First-principles data

crystal & symmetry & case & experimental value & functional & remark & calculated E$_{gap}$ [eV] \\
\hline
orthorhombic Ca$_3$NAs & - & - & - & HSE06+D3(BJ) & - & 1.69 \\
L10 AgAu & P4/mmm & - & - & AM05+SOC & - & 0.00 \\
nantokite (cuprous chloride) & - & - & band gap 3.3 eV & HSE & - & 2.43 \\
Ga2 Nb1 Sc1 & - & slab cut parallel to the (110) plane, about 8 Å thick, with hafnium in place of the outermost niobium & - & GGA-PBEsol & - & 0.00 \\
trigonal Ge2 S3 Sn1(11-20) surface & P3m1, #156 & 7.7 Å slab & - & HSE & - & 1.41 \\
orthorhombic Ag2 Cu1 Sn1(100) surface & Pmn2$_1$, #31 & 6.9 Å slab & - & optB88-vdW & - & 0.00 \\
rhombohedral ordered Ba$_{0.5}$Sr$_{0.5}$F$_2$(11-20) surface & R-3m, #166 & 6.4 Å slab & - & GGA-PBE & - & 5.16 \\
trigonal ordered Mg$_{0.5}$Zn$_{0.5}$Se(11-20) surface & P3m1, #156 & 8.3 Å slab & - & HSE06@PBE & - & 3.26 \\
α-SnS & Pnma & (010) surface, 6.0 Å film & bulk SnS (Pnma): band gap 1.01 eV (powder, diffuse reflectance spectroscopy) & HSE06@PBE & - & 1.35 \\
bronze-phase titania(100) surface & - & 5.8 Å slab & TiO2 (TiO2 (B), C2/m): band gap 3.0 eV (n-type) & GGA-PBEsol & doubtful: a label or description may not fit the structure that was computed & 1.84 \\
tetragonal Co1 Ge1 Pd1 Si1(110) surface & P4mm, #99 & 7.0 Å slab & - & GGA-PBE & - & 0.00 \\
ferruccite (NaBF4) & Cmcm & (001) surface, 13.8 Å film & - & HSE06@PBE & - & 10.07 \\
trigonal Lu1 O3 Y1 & P3m1, #156 & - & - & HSE06@PBE & - & 5.96 \\
1T-titanium(IV) selenide & P-3m1, #164 & atomically thin sheet, 3L & TiSe2 (normal phase, 3 trilayers, P-3m1): band gap 0.04 eV (few layers, film, 3 layers, 300 K, ARPES lineshape fitting) & DFT-LDA & - & 0.00 \\
Cu2O & Pn-3m & - & band gap 2.2 eV (direct) & vdW-DF2 & - & 0.44 \\
orthorhombic ordered AlP$_{0.6}$As$_{0.4}$(100) surface & Imm2, #44 & 3.9 Å slab & - & HSEsol & - & 2.82 \\
monoclinic Ge1 Hf2 N8 Si3 & Pm, #6 & - & - & HSE06@PBE & - & 3.47 \\
tetragonal Ge2 La1 Nb1 O8 & I-4m2, #119 & - & - & HSE03 & - & 3.63 \\
chalcopyrite magnesium silicon arsenide & - & - & optical gap 1.83 eV (at an unstated temperature) & optB88-vdW & - & 1.32 \\
rhombohedral ordered In$_{0.5}$Ga$_{0.5}$S & R3m, #160 & - & - & HSE & - & 1.71 \\
monoclinic ordered GeS$_{0.5}$Se$_{0.5}$ & P2$_1$/m, #11 & atomically thin sheet, 2L & bulk GeS0.5Se0.5 (alloy, Pnma): band gap 1.28 eV (optical absorption) & HSE06@PBE & - & 1.58 \\
trigonal ordered In$_{0.5}$Ga$_{0.5}$Sb(11-20) surface & P3m1, #156 & 9.1 Å slab & bulk In0.5Ga0.5Sb (alloy, F-43m): band gap 0.43 eV & PBEsol+D3(BJ) & - & 0.93 \\
orthorhombic Al2 Ni1 Pt1 & Pmmm, #47 & - & - & LDA (VWN) & - & 0.00 \\
rhombohedral Be3 S2 Se2 Zn1(11-20) surface & R3m, #160 & 5.4 Å slab & - & HSE & - & 2.85 \\